Simulation summary

Within revPBE0, GaYH₆ (#225) is found to have a calculated energy band gap of 3.72 eV.
beta-SnSe (ε_[001] = +1%, uniaxial) was studied in HSE06@PBE, where its calculated energy band gap equals 0.50 eV. Experimentally, unstrained SnSe (orthorhombic distorted rock salt) has a band gap of 0.9 eV (300 K, indirect).
Within PBEsol, CdKFBrCl (#6) (Pm chemical order, 57% hetero-pairs) is found to have a calculated energy band gap of 3.35 eV.
IrAgCuAl5 (P3m1) was studied in LDA, where its calculated energy band gap equals 0.00 eV.
Within LC-ωPBE, PtSn₃S₇Te (#160) (ε_[0001] = +3%, uniaxial) is found to have a calculated energy band gap of 5.58 eV.
Within PBEsol, Hg₃Cd₃Se₅Te (#12) (constrained to the Zn₃Hg₃Se₅Te lattice) is found to have a calculated energy band gap of 0.00 eV.
Within AM05, In₄Sb₃Se (#25) is found to have a calculated energy band gap of 0.00 eV.
Si₄CSn₂Ge (#1) (Cm chemical order, 100% hetero-pairs) was studied in HSE06, where its calculated energy band gap equals 0.00 eV.
Within PBEsol, Co₄Ir₂MoTa (#65) (ε_[001] = +1.5%, uniaxial) is found to have a calculated energy band gap of 0.00 eV.
Within optB88-vdW, GeAs₂Te₄ (#166) (+1% (0001) biaxial strain, out-of-plane dimension fixed) is found to have a calculated energy band gap of 0.23 eV.
Within HSE06+D3, C₅FeO₅ (#15) (+1% equibiaxial strain in (001)) is found to have a calculated energy band gap of 4.90 eV.
Within PBEsol+SOC, B2 CoFe (Pm-3m) (+0.8% uniaxial strain along [001]) is found to have a calculated energy band gap of 0.00 eV. In the lab, unstrained CoFe (phase not stated) shows a band gap of 0 eV (metallic, no gap).
In2CS (I-42d) (+4.5% uniaxial strain along [110], other dimensions held) was studied in GLLB-SC, where its calculated energy band gap equals 0.94 eV.
SnTe₂ (#140) was studied in WC, where its calculated energy band gap equals 0.00 eV.
W₂As₃ (#12) was studied in PBEsol, where its calculated energy band gap equals 0.00 eV. Experiment gives W2As3 (C2/m) a band gap of 0 eV (metallic, no gap).
Within r²SCAN+rVV10, TiZrSSe₃ (#6) (ε_[001] = +0.5%, uniaxial) (remark: doubtful: the gap is so narrow that the bands may be crossed or inverted) is found to have a calculated energy band gap of 0.07 eV.
Within sX-LDA, AlCd₂ (#71) is found to have a calculated energy band gap of 0.00 eV.
Al₂Co (#70) was studied in r²SCAN, where its calculated energy band gap equals 0.00 eV.
α-B (+1.6% uniaxial deformation along [112̄0], cell otherwise fixed) was studied in HSE06, where its calculated energy band gap equals 2.17 eV. In the lab, unstrained B (phase not stated) shows a band gap of 1.55 eV (298 K).
MgZn4SSe4 (R3m) (-1.5% biaxial strain in the (10-10) plane) was studied in vdW-DF2, where its calculated energy band gap equals 1.31 eV.
Within HSE06, alpha-WO₃ (#129) (+0.75% [001]/[100] shear strain) is found to have a calculated energy band gap of 1.72 eV. Experimentally, WO3 (P21/c) has a band gap of 2.8 eV (n-type).
IrW₄MoTa₆ (#44) was studied in r²SCAN+rVV10, where its calculated energy band gap equals 0.00 eV.
Within RS-DDH, orthorhombic SiS₂ (#72) (-4.5% equibiaxial strain in (010)) is found to have a calculated energy band gap of 4.52 eV.
SnTaMo₂S₈ (#38) was studied in HSE06+D3(BJ), where its calculated energy band gap equals 0.00 eV.
Ga₄InAlPd₂La₂ (#25) was studied in HSE06, where its calculated energy band gap equals 0.00 eV.
Within HSE06, ordered In₀.₈Al₀.₂As (#8) (+1.5% equibiaxial strain in (100)) is found to have a calculated energy band gap of 0.63 eV.
Within r²SCAN+rVV10, AgFeO₄ (#82) (+0.8% equibiaxial strain in (100)) is found to have a calculated energy band gap of 0.00 eV.
Within rev-vdW-DF2, NiPt₃S₈ (#166) (+1.6% equibiaxial strain in (101̄0)) (remark: doubtful: the gap is so narrow that the bands may be crossed or inverted) is found to have a calculated energy band gap of 0.12 eV.
B2F3I3 (P-6) (at 1 GPa) was studied in evGW0@PBEsol, where its calculated energy band gap equals 4.83 eV.
Within PBEsol, Ni₂Pt₂Co₃Mn₃ (#99) is found to have a calculated energy band gap of 0.00 eV.
CaIn2GeO6 (R3) (R3 order with 60% unlike pairs) was studied in HSE06, where its calculated energy band gap equals 2.61 eV.
RhBa₃C₃N₃ (#176) was studied in r²SCAN+rVV10, where its calculated energy band gap equals 0.47 eV.